Simulation summary

1. (100) CaPtH4 surface (No. 71), t_film = 3.9 Å: TM conduction band minimum below the vacuum level 3.26 eV
2. RhSbS3, Rh-site Ir (IrRh) in a sheet, substituted fraction x = 1/8: LDA conduction band minimum below the vacuum level 4.84 eV
3. (11-20) CaZnSbH surface (No. 166), t_film = 8.6 Å: HSE conduction band minimum below the vacuum level 2.82 eV
4. (11-20) MgPbSSe surface (No. 187), t_film = 7.9 Å: r²SCAN conduction band minimum below the vacuum level 3.41 eV
5. Cs2PoI6 (Fm-3m), (111) surface, 13.5 Å film: GGA-PBEsol conduction band minimum below the vacuum level 4.23 eV
6. Mo2STe3, Se substituting for Te (site 2 of 3) in a sheet, 1 in 18: SOGGA (remark: doubtful) conduction band minimum below the vacuum level 4.15 eV
7. α-SnSe, free-standing 2D crystal, 2-layer stack: MS2 conduction band minimum below the vacuum level 3.57 eV; vs measured: SnSe (orthorhombic (GeS-type, Pnma)): electron affinity 4.03 eV ((100) face, photoemission plus optical absorption)
8. SbS2, sheet: r2SCAN+D4 conduction band minimum below the vacuum level 3.32 eV
9. Rb2YScS4, slab model of the (11-20) surface, slab thickness of about 8 Å: LDA conduction band minimum below the vacuum level 2.65 eV
10. (110) Cs2GeBr6 surface (No. 225), t_film = 7.5 Å: r²SCAN conduction band minimum below the vacuum level 5.06 eV
11. Zn2TaN3 (Cmc21), (100) surface, 4.9 Å film: HSE conduction band minimum below the vacuum level 2.81 eV
12. (11-20) CuInO3 surface (No. 160), t_film = 8.5 Å: HSE (remark: doubtful: the cells may differ in a second way, such as a distortion that only some of them made, so their differences needn't come from the stated change) conduction band minimum below the vacuum level 5.31 eV
13. (11-20) Mg2CdHgTe4 surface (No. 156), t_film = 11.4 Å: vdW-DF2 conduction band minimum below the vacuum level 3.84 eV
14. (10-10) CmCl3 surface (No. 176), t_film = 6.4 Å: HSE12 conduction band minimum below the vacuum level 2.90 eV
15. (11-20) KClF6 surface (No. 148), t_film = 11.2 Å: TASK conduction band minimum below the vacuum level 4.75 eV
16. Cd2Mn3O8 (C2/m), (110) surface, 15.1 Å film: r²SCAN (remark: not the ground state) conduction band minimum below the vacuum level 4.66 eV
17. (100) YScIn2N4 surface (No. 119), t_film = 4.7 Å: N12-SX conduction band minimum below the vacuum level 2.30 eV
18. (110) Cd2ZnSe3 surface (No. 36), t_film = 4.1 Å: PBEsol+D3 conduction band minimum below the vacuum level 3.46 eV
19. (001) RbNa2AuO2 surface (No. 58), t_film = 10.1 Å: HSE conduction band minimum below the vacuum level 1.73 eV
20. (010) Rb2PdO2 surface (No. 36), t_film = 11.2 Å: WC conduction band minimum below the vacuum level 0.62 eV
21. (001) scheelite-type NdAsO4 surface, t_film = 8.6 Å: r²SCAN conduction band minimum below the vacuum level 4.69 eV
22. (010) Cu2O3 surface (No. 43), t_film = 11.9 Å: LDA+U conduction band minimum below the vacuum level 7.08 eV
23. (100) In2AlPSb2 surface (No. 119), t_film = 4.4 Å: r2SCAN+D4 conduction band minimum below the vacuum level 3.87 eV
24. (11-20) BaRhBiO6 surface (No. 149), t_film = 10.8 Å: HSE conduction band minimum below the vacuum level 5.34 eV